At the HSEsol level, AlGdO₃ perovskite shows a calculated minimum vertical gap between the valence and conduction bands of 6.87 eV. In experiments on it, the optical gap is 7.08 eV (host exciton energy).
At the AM05 level, Bi₂SrO₆ [P3̄1m] shows a volume per atom of 16 Å3/atom. In experiments on Bi2SrO6 (P-31m), the volume is 15.77 Å³/atom (diffraction).
At the r2SCAN+D4 level, Al₂Fe₃Si₃O₁₂ garnet shows a total magnetic moment per atom of 0.2 μB per atom.
At the r²SCAN level, Nb₃Se₅Cl₇ [P2₁/m] shows a cohesive energy of 3.93 eV per atom.
According to r²SCAN, antifluorite Na₂O has an E_f of -1.4 eV per atom. Experimentally, it has a formation enthalpy of -414.22 kJ/mol (298.15 K).
At the revPBE+D3 level, tistarite (Ti₂O₃) shows a bulk modulus of 224 GPa. In the lab, it shows a bulk modulus of 207.6 GPa (adiabatic).
At the r2SCANh level, cubic diamond (C) shows a static k value of 6. In the lab, C (Fd-3m) shows a static permittivity of 5.7 (cubic).
According to r²SCAN, zinc-blende InP [F-43m] has an a-axis lattice constant of 5.907 Å. Experimentally, it has a = 5.87 Å (300 K).
According to HSE06+D3, Sn2P2S6 [Pc] has an a-axis lattice constant of 6.434 Å, a unit-cell parameter b of 7.384 Å, a cell length c of 11.110 Å and an angle β between lattice vectors a and c of 124.17 degrees. When it is measured, a = 6.523 Å (293 K, X-ray powder diffraction, on the paper's own axes).
According to r2SCAN+D3, WOF₄ [P1̄] (remark: D3 may have made this false) has a volume per atom of 14 Å3/atom. When WOF4 (C2/m) is measured, the volume is 14.86 Å³/atom (diffraction).
At the HSEsol level, rutile MnF2 [P42/mnm] shows a spin contribution to the Mn magnetic moment of 4.23 μB. As measured, it has an ordered moment of 5 μB (rutile, for Mn).
At the rev-vdW-DF2 level, Au₂Sc [I4/mmm] shows an a-axis lattice constant of 3.539 Å and a cell length c of 8.755 Å. Experiment gives Au2Sc (I4/mmm) a = 3.508, c = 8.725 Å (MoSi2 type).
According to DFT-LDA, YCu [Pm-3m] has an a-axis lattice constant of 3.382 Å. Measurements on it find a = 3.476 Å (CsCl type, 298 K).
At the r2SCAN+D4 level, GdCd4O(BO3)3 [Cm] shows an E_f of -2.3 eV per atom.
According to HSE06+D3, B2 CdTm has an a-axis lattice constant of 3.618 Å. Experiment gives it a = 3.663 Å (CsCl type, 298 K).
At the r2SCAN+rVV10 level, SnGaKSe₄ [I222] shows an E_f of -0.8 eV per atom.
According to r²SCAN, alpha-BeCl₂ [Ibam] has a volume per atom of 24 Å3/atom. In experiments on BeCl2 (Ibam), the volume is 22.58 Å³/atom (diffraction).
According to rVV10, Co2FeGa [Fm-3m] has a total magnetic moment per atom of 1.3 μB per atom. Measurements on it find a saturation moment per atom of 1.26 μB.
At the HSE06+D3 level, ZrLi₂F₆ [P3̄1m] shows an a-axis lattice constant of 4.921 Å and a cell length c of 4.625 Å. In experiments on it, a = 4.97, c = 4.66 Å.
According to PBE0, cubic Mg₂Si has a calculated minimum vertical gap between the valence and conduction bands of 3.18 eV. In the lab, it shows a smallest direct gap of 2.1 eV (fluorite, Γ15 to Γ1 transition, from optical spectra).
According to optB86b-vdW, B3 BeTe has an elastic stiffness constant C33 of 97.0 GPa, an elastic stiffness constant C44 of 49.8 GPa and an elastic stiffness constant C66 of 49.8 GPa.
According to B3LYP, Na3WO4Cl [P4/nmm] (on the r2SCAN structure) has a calculated energy gap of 6.6 eV.
At the r2SCAN+D4 level, AlB2-type MgB₂ shows an orientation-averaged shear modulus G of 131 GPa, a Young's modulus of a randomly oriented polycrystal of 308 GPa, an orientation-averaged Poisson's ratio of 0.171, an elastic stiffness constant C11 of 456 GPa, an elastic stiffness constant C12 of 52.7 GPa and an elastic stiffness constant C13 of 34.4 GPa. Measurements on it find a shear modulus of 115.6 GPa (polycrystal, 295 K, resonant ultrasound spectroscopy), a Young's modulus of 272.5 GPa (ceramic, resonant ultrasound spectroscopy) and a Poisson's ratio of 0.183 (ceramic, resonant ultrasound spectroscopy).
At the GGA-PBEsol level, Y₂C electride shows an E_f of -0.3 eV per atom.
According to optB88-vdW, pyrite-type OsSe₂ has a volume per atom of 18 Å3/atom. Experiment gives it a volume of 17.52 Å³/atom (diffraction).
According to r²SCAN, MgB₄ [Pnma] has an E_f of -0.2 eV per atom. Experimentally, it has a formation enthalpy of -73.67 kJ/mol (calorimetry).
According to B3LYP, monoclinic double perovskite NbInSr₂O₆ has a calculated minimum vertical gap between the valence and conduction bands of 5.56 eV.
At the BEEF-vdW level, Td-WTe₂ shows a total magnetic moment per atom of 0.0 μB per atom.
At the r²SCAN level, Fe₁₂SrO₁₉ [P6₃/mmc] shows a volume per atom of 11 Å3/atom. Experimentally, it has a volume of 10.81 Å³/atom (293 K, diffraction).
At the B3LYP level, MnCoNiLi₃O₆ [C2] (remark: the highest of several in any direction) shows a LO(Γ) frequency of 688 cm^-1.
According to BEEF-vdW, Ti₃SiC₂ [P6₃/mmc] has a volume per atom of 12 Å3/atom. As measured, it has a volume of 12.06 Å³/atom (diffraction).
According to r²SCAN, RbH2PO4 [I-42d] has an a-axis lattice constant of 7.568 Å. In the lab, RbH2PO4 (I-42d) shows a = 7.607, c = 7.299 Å (neutron diffraction).